Computed values

* NaCl-type AgCl: PBE theoretical VBM–CBM gap 0.92 eV; vs experiment: band gap = 3.2 eV (rock-salt, 300 K, indirect)
* lithium copper indium selenide LiCuIn2Se4 [I-4]: HSE06 theoretical VBM–CBM gap 1.40 eV; vs experiment: LiCuIn2Se4 (alloy, I-42d): band gap = 1.5 eV
* tin oxide SnO2 [P3221]: HSE06 theoretical VBM–CBM gap 3.35 eV; vs experiment: SnO2 (rutile, P42/mnm): band gap = 3.8 eV (powder, UV-vis-NIR diffuse reflectance)
* SnSiGe2 [P3m1], +2% biaxial strain in the (0001) plane, other dimensions held: rSCAN theoretical VBM–CBM gap 0.00 eV
* SrAuSi3 [I4mm], +1.5% biaxial strain in the (001) plane: r²SCAN theoretical VBM–CBM gap 0.00 eV; vs experiment: unstrained SrAuSi3 (BaNiSn3 type, I4mm): band gap = 0 eV (a metal, no gap)
* GeSi3O8 [P3]: RPBE theoretical VBM–CBM gap 4.43 eV
* S [P3121]: HSE06@PBE theoretical VBM–CBM gap 2.76 eV; vs experiment: S (native sulfur, Fddd): band gap = 2.6 eV (approximate)
* beta-Sn3N4 [P63/m], +1% biaxial strain in the (0001) plane: HSE06 theoretical VBM–CBM gap 1.26 eV; vs experiment: unstrained Sn3N4 (γ, spinel, Fd-3m): band gap = 1.55 eV